Relaxed structures from a DFT study of In on Zn's site in ZnTe (F-43m)

They can include metastable forms, forms that only their symmetry keeps from distorting, and reference structures, such as a clean host or a free molecule. Many lattices were held, and may come from another functional.

A supercell with the defect (1 In, 32 Te and 31 Zn atoms, charge +1), relaxed in r2SCAN:
64
Lattice="0 12.228 0 -12.228 0 0 0 0 12.228" pbc="T T T"
Zn -3.107 3.102 0.038
Zn -6.116 6.113 0.002
Zn 0 6.112 0.002
Zn -9.129 9.122 0.038
Zn -6.116 12.226 0.003
In -0.002 12.226 0.002
Te -4.593 1.532 1.528
Te -7.631 4.597 1.533
Te -1.529 4.597 1.527
Te -10.697 7.635 1.529
Te -4.594 7.634 1.535
Te -7.632 10.699 1.528
Te -10.613 1.615 1.611
Te -1.612 10.616 1.612
Zn -3.106 0.033 3.105
Zn -6.116 3.061 3.064
Zn -0.041 3.1 3.103
Zn -9.167 6.113 3.065
Zn -3.065 6.11 3.066
Zn -12.196 9.122 3.106
Zn -6.118 9.163 3.066
Zn -9.129 12.188 3.104
Te -7.632 1.536 4.592
Te -1.529 1.531 4.593
Te -10.692 4.596 4.592
Te -4.586 4.588 4.585
Te -7.64 7.642 4.585
Te -1.534 7.634 4.595
Te -10.698 10.699 4.593
Te -4.594 10.694 4.594
Zn -6.116 -0.001 6.116
Zn -0.001 -0.001 6.117
Zn -9.167 3.061 6.116
Zn -3.065 3.061 6.115
Zn -6.115 6.113 6.116
Zn 0 6.112 6.116
Zn -9.167 9.163 6.114
Zn -3.064 9.164 6.119
Te -10.697 1.533 7.632
Te -4.593 1.538 7.631
Te -7.639 4.588 7.638
Te -1.533 4.598 7.631
Te -10.69 7.635 7.631
Te -4.585 7.644 7.64
Te -7.631 10.695 7.63
Te -1.527 10.701 7.632
Zn -9.127 0.034 9.126
Zn -12.195 3.102 9.128
Zn -0.038 9.122 9.127
Zn -3.105 12.19 9.128
Zn -6.117 3.062 9.167
Zn -9.165 6.11 9.165
Zn -3.064 6.114 9.167
Zn -6.114 9.164 9.167
Te -1.612 1.616 10.614
Te -10.613 10.616 10.613
Te -7.631 1.531 10.696
Te -10.696 4.597 10.695
Te -4.594 4.598 10.69
Te -7.631 7.635 10.69
Te -1.528 7.635 10.697
Te -4.593 10.7 10.697
Zn -9.127 3.101 12.193
Zn -3.105 9.122 12.196

A supercell with the defect (1 In, 108 Te and 107 Zn atoms, charge +1), relaxed in r2SCAN:
216
Lattice="0 18.342 0 -18.342 0 0 0 0 18.342" pbc="T T T"
Zn -12.211 0 -0.001
Zn -6.136 0.001 0.001
In -0.003 -0.002 0.001
Zn -9.171 3.061 0
Zn -3.11 3.109 0.037
Zn -6.128 6.128 0.001
Zn -0.001 6.135 -0.001
Zn -15.281 9.171 0.001
Zn -9.171 9.172 0
Zn -3.061 9.171 0
Zn -12.218 12.217 0.003
Zn -6.126 12.215 0
Zn 0 12.204 0.002
Zn -15.238 15.233 0.039
Zn -9.171 15.281 0.001
Te -10.696 1.53 1.529
Te -4.601 1.531 1.53
Te -13.742 4.6 1.534
Te -7.645 4.589 1.528
Te -1.531 4.602 1.528
Te -16.812 7.647 1.53
Te -10.696 7.647 1.531
Te -4.589 7.645 1.528
Te -13.755 10.699 1.529
Te -7.646 10.696 1.532
Te -1.531 10.695 1.532
Te -16.814 13.741 1.531
Te -4.6 13.74 1.538
Te -10.699 13.755 1.529
Te -13.744 16.812 1.529
Te -7.646 16.811 1.531
Te -16.728 1.615 1.612
Te -1.617 16.725 1.616
Zn -9.172 -0.001 3.062
Zn -3.111 0.037 3.109
Zn -12.219 3.059 3.059
Zn -6.128 3.067 3.067
Zn -0.042 3.108 3.105
Zn -15.283 6.124 3.059
Zn -9.171 6.117 3.06
Zn -3.069 6.126 3.066
Zn -12.226 9.172 3.06
Zn -6.117 9.17 3.061
Zn 0 9.17 3.062
Zn -15.278 12.214 3.07
Zn -9.172 12.226 3.06
Zn -3.061 12.215 3.064
Zn -18.307 15.232 3.109
Zn -12.22 15.275 3.068
Zn -6.125 15.281 3.063
Zn -15.237 18.302 3.108
Te -13.743 1.535 4.599
Te -7.645 1.528 4.588
Te -1.531 1.529 4.599
Te -16.807 4.599 4.598
Te -10.698 4.587 4.587
Te -4.588 4.587 4.586
Te -13.754 7.644 4.587
Te -7.643 7.642 4.587
Te -1.529 7.644 4.588
Te -16.815 10.696 4.59
Te -10.699 10.699 4.587
Te -4.589 10.696 4.59
Te -1.537 13.74 4.602
Te -13.757 13.754 4.588
Te -7.645 13.753 4.589
Te -16.814 16.81 4.6
Te -10.699 16.813 4.588
Te -4.601 16.805 4.602
Zn -6.128 0.002 6.128
Zn -15.283 3.059 6.123
Zn -9.171 3.06 6.117
Zn -3.068 3.066 6.125
Zn -12.226 6.116 6.116
Zn -6.116 6.116 6.117
Zn -0.003 6.124 6.124
Zn -15.282 9.171 6.117
Zn -9.171 9.171 6.116
Zn -3.059 9.169 6.118
Zn -12.225 12.225 6.117
Zn -6.117 12.225 6.118
Zn 0 12.213 6.129
Zn -15.278 15.273 6.128
Zn -9.172 15.283 6.117
Zn -3.062 15.279 6.127
Zn -12.218 18.339 6.126
Zn -0.002 18.34 6.135
Te -16.812 1.53 7.645
Te -10.696 1.531 7.645
Te -4.588 1.528 7.644
Te -13.755 4.588 7.643
Te -7.642 4.587 7.642
Te -1.529 4.587 7.643
Te -16.811 7.645 7.645
Te -10.699 7.643 7.642
Te -4.587 7.642 7.643
Te -13.755 10.699 7.642
Te -7.643 10.699 7.644
Te -1.533 10.695 7.648
Te -16.815 13.753 7.646
Te -10.699 13.755 7.643
Te -4.589 13.753 7.647
Te -13.755 16.813 7.644
Te -7.647 16.81 7.647
Te -1.532 16.811 7.647
Zn -15.281 0 9.17
Zn -9.171 0.001 9.171
Zn -3.061 0 9.172
Zn -12.225 3.06 9.17
Zn -6.116 3.06 9.17
Zn 0 3.061 9.171
Zn -15.282 6.117 9.171
Zn -9.171 6.116 9.171
Zn -3.058 6.117 9.171
Zn -12.226 9.171 9.171
Zn -6.115 9.171 9.172
Zn 0.001 9.17 9.171
Zn -15.281 12.225 9.17
Zn -9.171 12.227 9.172
Zn -3.06 12.225 9.174
Zn -12.225 15.283 9.17
Zn -6.116 15.283 9.174
Zn 0 15.281 9.172
Te -13.753 1.529 10.696
Te -7.645 1.533 10.695
Te -1.529 1.531 10.696
Te -16.813 4.588 10.696
Te -10.699 4.587 10.699
Te -4.587 4.589 10.697
Te -13.755 7.643 10.699
Te -7.643 7.644 10.699
Te -1.53 7.646 10.696
Te -16.809 10.695 10.695
Te -10.698 10.699 10.699
Te -4.587 10.7 10.7
Te -13.753 13.754 10.696
Te -7.642 13.756 10.7
Te -1.527 13.754 10.698
Te -16.81 16.811 10.695
Te -10.694 16.811 10.695
Te -4.587 16.814 10.699
Zn -18.34 0 12.207
Zn -12.214 0.003 12.213
Zn -6.126 0 12.216
Zn -15.274 3.067 12.214
Zn -9.171 3.06 12.225
Zn -3.059 3.061 12.218
Zn -18.338 6.126 12.216
Zn -12.225 6.117 12.225
Zn -6.115 6.117 12.226
Zn -15.281 9.17 12.225
Zn -9.171 9.171 12.227
Zn -3.058 9.172 12.226
Zn -12.225 12.226 12.226
Zn -6.116 12.226 12.227
Zn 0.001 12.215 12.215
Zn -15.28 15.281 12.217
Zn -9.169 15.283 12.227
Zn -3.064 15.276 12.217
Te -16.811 1.532 13.741
Te -4.6 1.537 13.742
Te -1.534 4.601 13.742
Te -16.805 13.742 13.741
Te -13.741 16.808 13.74
Te -1.528 16.813 13.742
Te -10.696 1.528 13.752
Te -13.754 4.587 13.754
Te -7.644 4.589 13.753
Te -16.812 7.645 13.753
Te -10.699 7.643 13.755
Te -4.587 7.646 13.753
Te -13.753 10.698 13.754
Te -7.642 10.7 13.755
Te -1.526 10.698 13.753
Te -10.697 13.755 13.754
Te -4.585 13.755 13.756
Te -7.643 16.814 13.754
Zn -15.234 0.039 15.233
Zn -18.303 3.109 15.235
Zn -0.038 15.233 15.234
Zn -3.109 18.304 15.234
Zn -9.17 0 15.281
Zn -12.214 3.067 15.273
Zn -6.125 3.062 15.282
Zn -15.273 6.127 15.274
Zn -9.171 6.117 15.282
Zn -3.06 6.125 15.281
Zn -12.224 9.171 15.283
Zn -6.116 9.173 15.283
Zn 0.001 9.171 15.281
Zn -15.281 12.218 15.282
Zn -9.17 12.226 15.284
Zn -3.064 12.215 15.275
Zn -12.218 15.283 15.281
Zn -6.124 15.275 15.277
Te -1.614 1.615 16.727
Te -16.728 16.729 16.726
Te -13.741 1.532 16.809
Te -7.646 1.531 16.811
Te -16.811 4.602 16.811
Te -10.697 4.589 16.812
Te -4.601 4.602 16.806
Te -13.753 7.646 16.813
Te -7.646 7.648 16.81
Te -1.53 7.647 16.81
Te -16.811 10.696 16.811
Te -10.696 10.697 16.811
Te -4.587 10.699 16.813
Te -13.743 13.743 16.806
Te -1.529 13.741 16.813
Te -7.643 13.754 16.815
Te -10.696 16.812 16.811
Te -4.599 16.812 16.814
Zn -15.234 3.109 18.301
Zn -12.215 6.127 18.338
Zn -3.109 15.23 18.305

A supercell with the defect (1 In, 32 Te and 31 Zn atoms, charge +1), relaxed in HSE06 with r2SCAN's correction to the forces for the k-mesh:
64
Lattice="0 12.2754 0 -12.2754 0 0 0 0 12.2754" pbc="T T T"
In 0 0 0.001
Zn -3.116 3.111 0.039
Zn -6.14 6.137 0.002
Zn -0.001 6.136 0.001
Zn -9.165 9.16 0.039
Zn -6.139 12.273 0.002
Te -4.612 1.537 1.535
Te -7.663 4.614 1.539
Te -1.534 4.614 1.534
Te -10.738 7.664 1.535
Te -4.609 7.667 1.538
Te -7.661 10.741 1.534
Te -10.664 1.612 1.61
Te -1.607 10.669 1.607
Zn -3.114 0.035 3.114
Zn -6.139 3.075 3.078
Zn -0.04 3.111 3.115
Zn -9.202 6.137 3.078
Zn -3.076 6.136 3.076
Zn -12.241 9.161 3.114
Zn -6.139 9.199 3.076
Zn -9.165 12.236 3.115
Te -7.663 1.543 4.61
Te -1.535 1.537 4.612
Te -10.733 4.612 4.61
Te -4.603 4.607 4.603
Te -7.668 7.672 4.603
Te -1.539 7.666 4.609
Te -10.738 10.74 4.612
Te -4.61 10.737 4.609
Zn -6.139 -0.001 6.139
Zn -0.001 -0.001 6.139
Zn -9.202 3.073 6.141
Zn -3.079 3.074 6.139
Zn -6.138 6.137 6.139
Zn -0.001 6.136 6.14
Zn -9.202 9.197 6.138
Zn -3.076 9.199 6.139
Te -10.738 1.537 7.662
Te -4.611 1.542 7.664
Te -7.669 4.606 7.668
Te -1.539 4.613 7.663
Te -10.733 7.665 7.663
Te -4.603 7.673 7.668
Te -7.663 10.736 7.662
Te -1.534 10.741 7.661
Zn -9.164 0.033 9.164
Zn -12.242 3.111 9.165
Zn -6.142 3.073 9.202
Zn -9.202 6.133 9.201
Zn -3.079 6.136 9.202
Zn -6.139 9.197 9.201
Zn -0.039 9.161 9.164
Zn -3.115 12.236 9.165
Te -7.662 1.536 10.739
Te -1.61 1.611 10.665
Te -10.738 4.613 10.738
Te -4.611 4.612 10.733
Te -7.664 7.665 10.733
Te -1.535 7.664 10.738
Te -10.664 10.665 10.664
Te -4.612 10.74 10.738
Zn -9.164 3.111 12.242
Zn -3.114 9.162 12.241

A supercell with the defect (1 In, 32 Te and 31 Zn atoms, charge +1), relaxed in PBEsol with r2SCAN's correction to the forces for the k-mesh:
64
Lattice="0 12.1413 0 -12.1413 0 0 0 0 12.1413" pbc="T T T"
Zn -3.081 3.077 0.037
Zn -6.073 6.069 0
Zn -0.001 6.07 0
Zn -9.065 9.06 0.037
Zn -6.072 12.14 0.001
In -0.006 12.135 0.007
Te -4.562 1.521 1.518
Te -7.577 4.565 1.523
Te -1.516 4.565 1.516
Te -10.621 7.58 1.518
Te -4.562 7.579 1.524
Te -7.577 10.625 1.516
Te -10.533 1.609 1.604
Te -1.61 10.532 1.61
Zn -6.072 3.04 3.044
Zn -9.102 6.07 3.044
Zn -3.042 6.067 3.041
Zn -6.074 9.1 3.042
Zn -3.083 0.033 3.083
Zn -0.037 3.077 3.081
Zn -12.109 9.058 3.084
Zn -9.065 12.105 3.081
Te -7.578 1.527 4.561
Te -1.518 1.521 4.561
Te -10.615 4.564 4.561
Te -4.552 4.557 4.552
Te -7.585 7.589 4.552
Te -1.525 7.579 4.562
Te -10.621 10.623 4.561
Te -4.562 10.617 4.562
Zn -6.073 0 6.072
Zn -0.001 -0.001 6.071
Zn -9.101 3.041 6.075
Zn -3.044 3.04 6.073
Zn -6.071 6.071 6.07
Zn -0.001 6.068 6.073
Zn -9.102 9.097 6.072
Zn -3.042 9.1 6.074
Te -10.62 1.521 7.576
Te -4.561 1.527 7.578
Te -7.583 4.558 7.583
Te -1.523 4.564 7.578
Te -10.615 7.581 7.577
Te -4.552 7.589 7.585
Te -7.577 10.619 7.577
Te -1.516 10.625 7.576
Zn -9.064 0.033 9.064
Zn -6.075 3.04 9.101
Zn -12.107 3.076 9.065
Zn -9.101 6.067 9.1
Zn -3.044 6.069 9.101
Zn -6.072 9.097 9.101
Zn -0.037 9.061 9.065
Zn -3.081 12.104 9.065
Te -1.604 1.608 10.533
Te -10.533 10.537 10.533
Te -7.576 1.521 10.62
Te -10.62 4.565 10.62
Te -4.561 4.564 10.615
Te -7.578 7.581 10.614
Te -1.518 7.58 10.62
Te -4.562 10.623 10.62
Zn -9.064 3.077 12.108
Zn -3.083 9.058 12.109
